We ran r2SCAN meta-GGA on monoclinic Ca₄Mg₄SeSTe₆ (Pm) and found that its static permittivity is 8.6.
When monoclinic CdInGaSe₂Te₂ (C2) (+1.2% uniaxial deformation along [001]) is calculated with DFT (PBEsol) (remark: doubtful), the static permittivity is 12.3.
We ran r2SCAN+D3(BJ)-ATM on tetragonal SrCaTi₂N₄ (P4mm) (remark: doubtful) and found that its static permittivity is 28.1.
When unstrained SrO (Fm-3m) is measured, the static permittivity is 13.3 (273 K, dielectric measurement at 2 MHz). We ran r2SCAN meta-GGA on SrO (F-43m) (on the lattice of BaO) and found that its static permittivity is 9.0.
We ran N12 on B3PAsSb (P3m1) and found that its static permittivity is 10.6.
We ran DFT (PBEsol) on hexagonal KTaO₂ (P6₃/mmc) (remark: doubtful) and found that its static permittivity is 11.2.
We ran r2SCAN meta-GGA on tetragonal CsRbNa₂SeTe (P4mm) and found that its static permittivity is 8.1.
When monoclinic Mg₂ZrO₄ (C2/m) is calculated with r2SCAN meta-GGA, the static permittivity is 14.4.